HSE run on Sr2SnO4 (space group P42/ncm) finished: calculated band-gap energy = 4.52 eV [experimental value: Sr2SnO4 (Cmce): optical gap = 4.6 eV (roughly, at an unstated temperature, by optical absorption)]
GGA-PBEsol run on BaLa2O4 (space group Cmcm) finished: CBM effective mass = 0.75 mₑ
r2SCAN-L run on PtCu3Al6 (space group P3m1) finished: near-Fermi-level density of states (DOS, window half-width ≈ 0.2 eV) = 0.280 states/eV per atom
GGA-PBEsol run on InGa5Al2As8 (space group C2) finished: CBM effective mass = 0.04 mₑ
GGA-PBEsol run on MgZnLa2In2 (space group Cmme) (remark: doubtful: it relaxed to a cell whose proportions differ from the given one's by over 8%) finished: bulk modulus B0 = 49 GPa
HSE run on Ni5BiIn9 (space group P31m) finished: E_f = -0.05 eV/atom
LDA run on Pd3Ag2Pb (space group Cmmm) finished: near-Fermi-level density of states (DOS, window half-width ≈ 0.2 eV) = 0.280 states/eV per atom
r²SCAN run on NbWGe2Si2 (space group C2/m), at 10 GPa finished: first-shell Nb bond distance (max.) = 2.685 angstrom, (V − V0)/V0 = -4.694 %
GGA-PBEsol run on Mn2IrCo2PdGa2 (space group P-4m2), +2.4% biaxial strain in the (001) plane finished: calculated band-gap energy = 0.00 eV
HSE run on Cu6TaVTe8 (space group P-4m2), +2% biaxial strain in the (110) plane finished: strain perpendicular to the (110) plane = -0.999 %
PET-OMAD-S (machine-learned potential) run on In3Ga2N5 (space group C2/m) finished: bulk modulus B0 = 179 GPa
HSE06+D3 run on CdSn2ZnO4 (space group Imm2), on the lattice of MgSn2ZnO4 finished: calculated band-gap energy = 1.37 eV